Calculations on YRu₃Si₂ in P6/mmm, #191 with DFT-PBEsol (remark: doubtful) yield a density of states N(E) averaged over approximately EF ± 0.2 eV of 0.925 states/eV per atom.
With MS1, we obtain for Nb₂MnFeIr₂Al₂ in P-4m2, #115 ((001) biaxial strain, ε = -0.75%) a magnetization M of 0.1 μB per atom.
Calculations on Pt₂AgCu₃Al₂ in R3m, #160 with EAM (force field) yield a lowest zone-center optical phonon frequency (negative if imaginary) of 43.75 1/cm.
Calculations on Sn₃Se₄ in P2₁/c, #14 with MS0 yield a density of states N(E) averaged over approximately EF ± 0.4 eV of 0.277 states/eV per atom.
With r2SCAN+D3(BJ), we obtain for TaPt2S3Se3 in P3m1 a formation energy of -0.6 eV per atom.
With DFT-PBEsol, we obtain for NbCo3 in I4/mmm (at 1.5 GPa) an orbital part of the moment on the most strongly magnetic element of 0.034 μB.
With PET-OMAD-S (machine-learned potential), we obtain for RhPdAs in P-62m, #189 (uniaxially strained by +2% along [0001], zero transverse strain) a ΔE vs. the undeformed cell of 3.505 meV/atom and a uniaxial stress σ (positive in tension) of 3.752 GPa.
Calculations on Zr4S5Se2Te in P3m1 (at 4 GPa) with GFN1-xTB (tight binding) (remark: doubtful: it relaxed to a cell whose proportions differ from the given one's by over 8%) yield a density of states N(E) averaged over approximately EF ± 0.4 eV of 0.886 states/eV per atom.
With DFT-PBEsol, we obtain for Ca₂CdSeO₆ in Fm-3m, #225 a calculated bandgap energy of 0.6 eV.
With TM, we obtain for Mg₂RuIn in P6₃/mmc, #194 a calculated bandgap energy of 0.0 eV.
Calculations on L12 TiIr₃ in Pm-3m, #221 (pressurized to 4 GPa) with DFT-PBEsol yield a cell volume per atom of 14 Å^3/atom. In the lab, TiIr3 (Pm-3m) at ambient pressure shows a volume of 14.36 Å³/atom (diffraction).
With PET-MAD-S 1.6 (machine-learned potential), we obtain for Zr₃Pd₄P₄ in I-42m, #121 (remark: without LO-TO splitting) a highest optical phonon frequency at Γ of 355 1/cm.
With LAK, we obtain for SrAuO₂ in P4/mmm, #123 a cell volume per atom of 16 Å^3/atom.
With DFT-PBEsol, we obtain for CeIrAl₄Ga₂ in P4/mmm, #123 (pressurized to 3 GPa) a calculated bandgap energy of 0.0 eV.
With DFT-PBEsol, we obtain for Ti₅Co₄Pt in P4/mmm, #123 a formation energy of -0.5 eV per atom.
Calculations on ReF₆ in R-3, #148 with DFT (LDA) yield a magnetization M of 0.1 μB per atom.